- GeSi₃O₈ (space group P3), -0.5% biaxial strain in the (0001) plane: PBEsol mean electron mass 1.36 electron masses
- CdPbGeS₄ (space group I4̄): GLLB-SC mean electron mass 1.08 electron masses
- WMoO₄ (tungsten molybdenum oxide) (space group P6̄m2): PBEsol mean electron mass 0.62 electron masses
- Lu₄InNbO₁₀ (lutetium indium niobium oxide) (space group Cc): r²SCAN mean electron mass 0.51 electron masses
- sulfur monochloride (space group Aea2): r2SCAN+D3(BJ) mean electron mass 2.66 electron masses
- SnGeBi4Te8, sheet, +2.4% biaxial strain in its plane: r²SCAN mean electron mass 0.11 electron masses
- NbTaScYO₈ (space group P2), -2.4% uniaxial strain along [001]: LAK mean electron mass 2.16 electron masses
- Hf₂ZrTiO₈ (hafnium zirconium titanium oxide) (space group Pmm2), at 5 GPa: PBE (remark: doubtful: the differences between the cells may be largely numerical noise or rounding) mean electron mass 1.29 electron masses
- Pb2SSe (space group Amm2): WC (remark: doubtful) mean electron mass 0.15 electron masses
- layered lithium niobite: LDA (remark: doubtful) mean electron mass 1.68 electron masses
- cinnabar-type mercury selenide (space group P3₂21): PBEsol mean electron mass 1.29 electron masses [lab value: HgSe (zinc blende, F-43m): electron mass = 0.03 m_e]
- Sn₂Ge₃SiN₈ (space group C2): PBE mean electron mass 0.18 electron masses
- CsBiF6 (space group R-3), +3.6% shear strain between [1-100] and [0001]: PBE (remark: doubtful: the differences between the cells may be largely numerical noise or rounding) mean electron mass 1.34 electron masses
- NaLaHf₂O₆ (sodium lanthanum hafnium oxide) (space group P4/mmm): LAK (remark: doubtful) mean electron mass 1.31 electron masses
- Sc₂GaAlN₄ (scandium gallium aluminum nitride) (space group R3m): LDA mean electron mass 0.35 electron masses
- cubic perovskite barium titanate, -2.4% biaxial strain in the (001) plane: rSCAN mean electron mass 0.61 electron masses [lab value: unstrained BaTiO3 (phase not stated): electron mass = 10 m_e (smallest effective mass, slightly oxygen-deficient)]
- cubic SrTiO3 (space group Pm-3m): mBJ mean electron mass 0.76 electron masses [lab value: electron mass = 1.5 mₑ (a cyclotron mass, at a low temperature, by quantum oscillations, on electron-doped single crystals)]
- thallium gallium diselenide (space group I222), +1% uniaxial strain along [010]: PBE mean electron mass 0.23 electron masses
- Na2TaNbO6 (space group P4/mmm): PBE (remark: doubtful) mean electron mass 0.41 electron masses
- SnGeSi₂O₈ (space group C2): MS2 mean electron mass 0.59 electron masses
- chalcopyrite silver indium sulfide (space group I4̄2d), -2% biaxial strain in the (110) plane: PBEsol (remark: doubtful: the gap is so narrow that the bands may be inverted) mean electron mass 0.06 electron masses
- AgSbSSe (space group R3m): r²SCAN (remark: doubtful) mean electron mass 0.61 electron masses
- Zn₂GeSiN₄ (space group Pc), -0.5% uniaxial strain along [001]: PBE mean electron mass 0.25 electron masses
- Zn4Te3S (space group P-43m), -1.6% biaxial strain in the (001) plane: rSCAN mean electron mass 0.26 electron masses
- forsterite (magnesium orthosilicate), at 2.5 GPa: PBE mean electron mass 0.41 electron masses
- Mg₂CdZnSe₄ (magnesium cadmium zinc selenide) (space group P4mm): RPBE (remark: doubtful) mean electron mass 0.24 electron masses
- Mo₄SSe₇ (space group Pm), +2.4% uniaxial strain along [100]: rVV10 (remark: doubtful) mean electron mass 0.58 electron masses
- Zr₄S₅Se₃, freestanding sheet: LDA mean electron mass 0.41 electron masses
- Sc₂GeSiO₇ (space group Cm), +0.8% biaxial strain in the (010) plane: PBEsol mean electron mass 2.34 electron masses
- TiSiC2 (space group P3m1): WC mean electron mass 0.90 electron masses
- Ba₃SrZr₂O₈ (barium strontium zirconium oxide) (space group Amm2): PBE (remark: doubtful) mean electron mass 0.54 electron masses
- BaCaTiO₄ (barium calcium titanium oxide) (space group I4mm): PBEsol (remark: doubtful) mean electron mass 0.61 electron masses